First-principles data

As measured, TlInS2 (monoclinic layered, C2/c) has a smallest direct gap of 2.28 eV (300 K, optical measurements).
Task: estimate the PBE result for TlInS2-III.
Answer: computed lowest direct bandgap 1.230 eV

Task: estimate the SevenNet-l3i5 (machine-learned potential) result for Ta6AlSi in No. 200.
Answer: mean atomic volume 17.2 Å³/atom

Experimentally, BP (zinc blende, F-43m) has a band gap of 2.0 eV.
Task: estimate the HSE06 result for BP in No. 187.
Answer: computed bandgap 0.00 eV

Task: estimate the PET-MAD-S 1.6 (machine-learned potential) result for Y6InGaC2 in No. 225.
Answer: mean atomic volume 23.2 Å³/atom

Q: What does MACE-MPA-0+D3(BJ) (machine-learned potential) give for TiSnS2Se2 in P3m1 (-1% biaxial strain in the (0001) plane)?
A: The strain energy is 2.159 meV atom⁻¹ and the average in-plane stress (tensile positive) is -1.584 GPa.

Task: estimate the PET-OMat-S (machine-learned potential) result for Ta3CN2 in No. 38 (uniaxial [100] strain of +1.6%).
Answer: mean atomic volume 11.8 Å³/atom

In experiments on unstrained GdNi (Cmcm), the saturation moment per atom is 3.7 μB (bulk magnetization).
Q: What does PBE give for GdNi in No. 63 (uniaxial [001] strain of -3.6%)?
A: The magnetic moment per atom is 3.62 μB/atom.

Q: What does PBE give for Na2PtO2 in No. 71 (uniaxial [001] strain of +0.5%)?
A: The strain energy is 0.074 meV atom⁻¹ and the σ (uniaxial, tension positive) is 0.474 GPa.

When Al0.5In0.5N (alloy, wurtzite, P63mc) is measured, the optical gap is 2.56 eV (film, sputtered on sapphire, degenerate n-type 10^20-10^21 cm-3, Burstein-Moss shifted).
Task: estimate the HSE06 result for AlInN2 in P3m1.
Answer: computed lowest direct bandgap 1.983 eV

Task: estimate the revTPSS result for Pt2Bi3P in No. 4.
Answer: electronic density of states near the Fermi level (within about 0.4 eV) 0.352 states/eV per atom

Task: estimate the PBE result for InBN2 in No. 156 (at a pressure of 4 GPa).
Answer: mean atomic volume 10.6 Å³/atom

Q: What does PBE give for a nanosheet of ZrSnS4?
A: The computed lowest direct bandgap is 0.823 eV.

Q: What does PBE give for PtNi3AuZn3 in P-4m2 (+1.6% biaxial strain in the (100) plane, other dimensions held)?
A: The average distance from each atom to its closest neighbor is 2.675 angstrom, the shortest center-to-vertex distance in the Pt coordination polyhedron is 2.686 angstrom and the maximum distance from Pt to its first-shell neighbors is 2.734 angstrom.

In experiments on unstrained Ta2O5 (Pmmm), the volume is 12.73 Å³/atom (diffraction).
Task: estimate the PET-OMAD-S (machine-learned potential) result for Ta2O5 in No. 65 (uniaxial [100] strain of -1.5%).
Answer: mean atomic volume 13.7 Å³/atom

Q: What does PBEsol give for Pb2SiN4 in No. 74 (remark: doubtful)?
A: The electronic density of states near the Fermi level (within about 0.4 eV) is 0.131 states/eV per atom.

Experimentally, unstrained InP (F-43m) has a hole mass of 0.64 m_e (density-of-states).
Task: estimate the r2SCAN result for zinc blende InP (+1.2% (001) biaxial strain).
Answer: directional harmonic mean hole mass ⟨1/mh*⟩⁻¹ 0.159 m_e